Simulation summary

Crystal, Space group, Case, lab value, Theory, Remark, Result
Cd5HgO6, C2/m, -, -, SevenNet-l3i5 (machine-learned potential), -, mean atomic volume 13.9 Å³ per atom
PdNiGe2, Pmc21, constrained to the CoNiGe2 lattice, -, DFT (PBEsol), -, λ_e-ph 0.223; electronic MFP λ_e (T = 300 K) 14.31 nm
ordered BaSe0.25Te0.75, Pmmm, "(001) biaxial strain, ε = -2.4%", -, r2SCANh, -, calculated smallest direct gap 2.358 eV
IrPt2Al2, P-3m1, at p = 20 GPa, -, r2SCAN meta-GGA, -, electronic DOS in a window of about ±0.2 eV centered on the Fermi energy 0.204 states/eV per atom
GaAl3PAs3, Pm, -, -, PET-OMAD-S (machine-learned potential), -, bulk elastic modulus 70 GPa
Hf2TiTe6, C2/m, -, -, rVV10, -, electronic DOS in a window of about ±0.2 eV centered on the Fermi energy 0.364 states/eV per atom; polycrystalline shear modulus in the Voigt-Reuss-Hill approximation 18.80 GPa; isotropic Young's modulus in the Voigt–Reuss–Hill (VRH) scheme 46.73 GPa; ν_H 0.243
InGa5Bi6, P3m1, at p = 8 GPa, -, r2SCAN meta-GGA, -, volume strain ε_V -13.04 %
chalcopyrite zinc silicon arsenide, I-42d, -, "a = 5.61, c = 10.88 Å, density = 4.7 g/cm³ (chalcopyrite)", DFT (PBEsol), -, lattice parameter a 5.594 angstrom; length of lattice vector c 10.93 angstrom; mass density 4.724 g/cm³; ⟨d_NN⟩ 2.387 angstrom; minimum first-shell coordination distance d_min of As 2.370 angstrom; longest As–neighbour distance in the first coordination sphere 2.438 angstrom
Sc6CoNi3Zn2, I4mm, "(001) biaxial strain, ε = +1.6%", -, r2SCAN meta-GGA, -, mean atomic volume 16.7 Å³ per atom
Ti2Ni3, C2/m, -, -, MACE-MPA-0 (machine-learned potential), -, polycrystalline shear modulus in the Voigt-Reuss-Hill approximation 54.22 GPa; isotropic Young's modulus in the Voigt–Reuss–Hill (VRH) scheme 144.2 GPa; ν_H 0.330; longitudinal wave velocity of the polycrystalline aggregate 5.510 km s⁻¹; transverse sound velocity v_t of the polycrystalline aggregate 2.778 km s⁻¹; elastic Debye temperature θ_D 395.9 K
RbAgNa2SeS, Imm2, -, -, r2SCAN meta-GGA, doubtful, average high-frequency dielectric constant 5.150; orientationally averaged refractive index in the long-wavelength limit 2.269
LaLuScAg3, I4/mmm, -, -, DFT-LDA, doubtful: it includes the strain energy of another functional's geometry, enthalpy of formation -0.26 eV per atom
VTiTaC3, C2, -, -, HISS, -, calculated band-gap energy 0.00 eV
beta-lead(II) oxide, -, "(100) biaxial strain, ε = -1%", -, rVV10, -, lowest zone-centre optic mode frequency (negative when imaginary) 57.41 cm^-1
GaAl2In2BAs6, Cm, -, -, DFT (PBEsol), -, mean atomic volume 22.6 Å³ per atom
SiC (silicon carbide), P3m1, "ε_[11-20] = -3%, uniaxial", "unstrained SiC (3C (zinc blende), F-43m): highest zone-centre phonon = 797.5 cm⁻¹ (292 K, FTIR reflectance)", r2SCAN meta-GGA, without LO-TO splitting, top zone-centre optical mode 958 cm^-1
Sr2Fe2OSe2F2, I4/mmm, at p = 8 GPa, -, r2SCAN meta-GGA, doubtful: two programs disagree under PBEsol, net magnetization 0.89 μB/atom
Ba4SrAu2S7O, Cm, -, -, BLYP, -, calculated band-gap energy 0.38 eV
chalcopyrite LiInS2, I-42d, -, LiInS2 (Pna21): band gap = 3.6 eV, HISS, -, calculated band-gap energy 3.76 eV
ordered Sn0.1Ge0.3Si0.6, Imm2, -, -, HSE06 hybrid DFT, -, calculated smallest direct gap 0.599 eV
MnGa4, Im-3m, -, -, MACE-MPA-0 (machine-learned potential), -, mean atomic volume 17.9 Å³ per atom
CoBiSe, Pmn21, -, -, mBEEF, -, enthalpy of formation -0.17 eV per atom
ScCuSSe, P3m1, -, -, DFT (PBEsol), -, elastic Debye temperature θ_D 319.6 K
ZrTiPt2Si2, P-4m2, "(100) biaxial strain, ε = -1.6%", -, DFT (PBEsol), doubtful, average high-frequency dielectric constant 17.22; orientationally averaged refractive index in the long-wavelength limit 4.150